We ran rVV10 on 2H-tungsten ditelluride (+0.75% uniaxial strain along [1-100]) (remark: without LO-TO splitting) and found that its highest optical phonon frequency at Γ is 230 1/cm.

When a 2D form of tantalum disulfide (TaS2) (+2% biaxial strain in its plane) is calculated with GGA-PBEsol (remark: without LO-TO splitting), the highest optical phonon frequency at Γ is 363 1/cm.

We ran PET-OMAD-S (machine-learned potential) on PdCd7 in Pmm2, no. 25 (remark: without LO-TO splitting) and found that its highest optical phonon frequency at Γ is 168 1/cm.

When zinc-blende beryllium selenide is calculated with PET-MAD-S 1.6 (machine-learned potential) (remark: without LO-TO splitting), the highest optical phonon frequency at Γ is 504 1/cm. As measured, BeSe (F-43m) has a highest zone-centre phonon of 501 cm⁻¹ (film, Raman scattering).